Computed values

We ran r²SCAN on RbNa2BiBr6 in #146 and found that its cell volume per atom is 34.8 Å^3/atom.
We ran GGA-PBEsol on marcasite-type RuN2 (+1.5% uniaxial strain along [001]) (remark: doubtful: the average over energy may be far from the value at the Fermi level itself, and can even change the other way) and found that its N(E) within ~0.2 eV of E_F is 0.409 states/eV per atom.
When BeZnSi2Sb2P2 in C2 is calculated with r²SCAN, the bulk modulus K is 74 GPa.
When Nb2Pd in C2/m is calculated with rev-vdW-DF2, the N(E) within ~0.4 eV of E_F is 0.778 states/eV per atom.
We ran HSE on V6Mo3Al2Zn in #71 and found that its bulk modulus K is 202 GPa.
When RbPCl6 in C2/m is calculated with r²SCAN (remark: without LO-TO splitting), the ω_max(Γ) is 439 cm^-1.
When Lu2S in #186 is calculated with rMS-RPBEl, the N(E) within ~0.2 eV of E_F is 0.802 states/eV per atom.
When Rh5Zn in P4/mmm is calculated with SOGGA, the N(E) within ~0.4 eV of E_F is 1.189 states/eV per atom.
We ran GGA-PBEsol on PtRh2Cu in Cmmm (remark: without LO-TO splitting) and found that its ω_max(Γ) is 256 cm^-1.
We ran LDA on Mg3InAlS6 in R3m and found that its cell volume per atom is 21.4 Å^3/atom.
We ran r²SCAN+SOC on BeCu2SnSe2S2 in #5 and found that its calculated energy gap is 0.65 eV.
We ran GGA-PBEsol on ScInN2 in #160 (-0.5% biaxial strain in the (0001) plane) and found that its elastic strain energy is 0.701 meV atom⁻¹ and its average of the two in-plane principal stresses (tension taken as positive) is -1.376 GPa.
When Ta3W4Nb in #25 is calculated with GGA-PBEsol, the lowest q = 0 optical phonon frequency ν_opt (minus sign if imaginary) is 89.21 cm^-1, the electron-phonon coupling parameter is 0.903 and the mean free path of electrons at 300 K is 2.085 nm.
When CaAg2 in #74 (+3% biaxial strain in the (010) plane) is calculated with r²SCAN, the lattice parameter a is 4.819 Å, the cell length b is 7.084 Å, the c-axis length is 8.357 Å, the theoretical density is 5.957 g/cm3, the average distance from each atom to its closest neighbor is 2.945 Å and the d_min(Ag–first shell) is 2.805 Å. Experimentally, CaAg2 (Imma) has a = 4.68, b = 7.26, c = 8.14 Å (diffraction, on the paper's own axes).
We ran vdW-DF-cx on CaSnC4N4S4 in C2 (remark: doubtful: it includes the strain energy of another functional's geometry) and found that its enthalpy of formation is -0.19 eV per atom.
We ran r²SCAN on ZrTa2Rh9 in P-3m1 (-1% uniaxial strain along [11-20]) and found that its lowest q = 0 optical phonon frequency ν_opt (minus sign if imaginary) is 97.41 cm^-1.
We ran rev-vdW-DF2 on AlPSiS in P3m1 and found that its cell volume per atom is 21.3 Å^3/atom.
When Hf3Te2 in #139 is calculated with rVV10, the cell volume per atom is 25.7 Å^3/atom.
When zircon-type LuVO4 is calculated with r²SCAN, the max. Γ phonon freq. (computed cell) is 922.4 cm^-1.
When CdSnCl6 in #148 is calculated with LDA, the electron effective mass is 0.40 m_0.
When GaB2N2P in #119 is calculated with PET-OMat-S (machine-learned potential) (remark: without LO-TO splitting), the ω_max(Γ) is 881 cm^-1.
When NbCoPtSi2 in I-4m2 is calculated with HSE (remark: doubtful: the cells may be in different spin or electronic states, so their differences needn't come from the stated change), the N(E) within ~0.2 eV of E_F is 0.327 states/eV per atom.
We ran LDA on MoNbCN in #11 and found that its N(E) within ~0.2 eV of E_F is 0.430 states/eV per atom.
When FeNi4 in #71 (+1.5% biaxial strain in the (100) plane) is calculated with r²SCAN, the cell volume per atom is 11.0 Å^3/atom.
We ran HSE on NbCu3 in #221 and found that its lowest q = 0 optical phonon frequency ν_opt (minus sign if imaginary) is 69.01 cm^-1.
We ran GGA-PBEsol on Pd8TeS in #81 and found that its cell volume per atom is 15.5 Å^3/atom.
When CsAuO2 in #12 is calculated with PBEsol+D3(BJ) (remark: doubtful: it relaxed to a cell whose proportions differ from the given one's by over 8%), the direction-averaged hole mass m_h (harmonic mean) is 1.351 m_0.
We ran GGA-PBEsol on KHgSb in #194 and found that its bulk modulus K is 24 GPa.
When HgTe in P3221 (-2% biaxial strain in the (11-20) plane) is calculated with HSE, the lowest q = 0 optical phonon frequency ν_opt (minus sign if imaginary) is 18.64 cm^-1.
When CuCdAlS3 in #8 is calculated with PET-MAD-S 1.6 (machine-learned potential), the enthalpy of formation is -0.91 eV per atom.
We ran HSE12s+SOC on Ni2HfGe2 in #139 and found that its N(E) within ~0.2 eV of E_F is 0.336 states/eV per atom.
We ran PET-OMAD-S+D3(BJ) (machine-learned potential) on SiCl3 in #148 (at 8 GPa) and found that its lowest q = 0 optical phonon frequency ν_opt (minus sign if imaginary) is 71.97 cm^-1.